First-principles data

| compound | symmetry | case | functional | remark | result | expt. |
|---|---|---|---|---|---|---|
| NaAlTe2 | I4/mcm | -1.5% biaxial strain in the (001) plane, other dimensions held | PBEsol | - | mean nearest-neighbour (NN) spacing 2.830 Å; minimum first-shell distance around Te 2.643 Å; longest Te–neighbour distance in the first coordination sphere 2.643 Å | - |
| InGaSbCl | P3m1, No. 156 | - | LDA | - | DOS near EF (about ±0.2 eV) 0.282 states/eV per atom | - |
| Mn3Ni2Si (manganese nickel silicide) | Fd-3m, No. 227 | +0.5% equibiaxial strain in (001) | PBEsol | - | net spin moment 1.80 μ_B/atom | - |
| Co2NiSn2S2 (cobalt nickel tin sulfide) | C2/m, No. 12 | -1.5% equibiaxial strain in (001) | PBE | - | longest Co–neighbour distance in the first coordination sphere 2.172 Å; εzz (z normal to the (001) plane) 1.354 % | - |
| ordered ScSe0.75S0.25 | Pm-3m, No. 221 | - | rev-vdW-DF2 | doubtful | DOS near EF (about ±0.2 eV) 0.542 states/eV per atom | - |
| Al3As2Sb | P3m1 | +1.5% uniaxial strain along [0001] | HSE06@PBE | - | theoretical direct band gap 1.290 eV | - |
| hexagonal close-packed Al | - | - | PBEsol | - | volume per atom 16.3 Å³/atom | Al (Fm-3m): volume = 16.60 Å³/atom (diffraction) |
| Lu2InGaO6 | P-6m2 | - | HSE06@PBE | - | theoretical Eg 3.69 eV | - |